DFT results

In1 N4 Sc1 Y2 in R3m, rhombohedral / DFT-r2SCAN / electron effective mass: 0.40 mₑ
Mg1 O2 Zn1 in Cm, monoclinic / DFT-r2SCAN / hole conductivity effective mass (directional harmonic mean): 0.971 mₑ
ZrCl4 in P2/c, at 4 GPa / PET-MAD-S 1.6+D3(BJ) (machine-learned potential) / mean atomic volume: 23.2 Å³ per atom; vs observed: ZrCl4 (P2/c) at ambient pressure: volume 27.82 Å³/atom (diffraction)
Al1 B2 Ga1 N4 in Cm, monoclinic, (001) in-plane biaxial strain of -1.2% / DFT-PBEsol / distance from N to its farthest first-shell neighbor: 1.841 Å / strain component in the direction normal to (001): 0.628 %